Rn in Im-3m, at 3 GPa | HSE06+D3 | volume 49.8 Å³/atom
AcMnTeO₆ in P312, no. 149 | r²SCAN | volume 14.2 Å³/atom
In₂Ge₂O₇ in C2/m, no. 12, at 9 GPa | GGA-PBEsol | volume 12.2 Å³/atom; vs expt.: In2Ge2O7 (C2/m) at ambient pressure: volume 12.73 Å³/atom (300 K, diffraction)
rock-salt NaH | PET-OMat-S (machine-learned potential) | volume 14.1 Å³/atom; vs expt.: volume 14.53 Å³/atom (diffraction)
IrNiSi in P4/nmm, no. 129 | r²SCAN | volume 12.3 Å³/atom
AlB₂ in P6/mmm, no. 191, -2% uniaxial strain along [1-100] | GGA-PBEsol | volume 8.3 Å³/atom
Ba2PdLi3Ga4 in P-4m2 | PET-OMat-S (machine-learned potential) | volume 23.7 Å³/atom
Bi₂Te₃ in R-3m, no. 166, at 2 GPa | MACE-MPA-0 (machine-learned potential) | volume 32.3 Å³/atom; vs expt.: Bi2Te3 (R-3m) at ambient pressure: volume 33.95 Å³/atom (diffraction)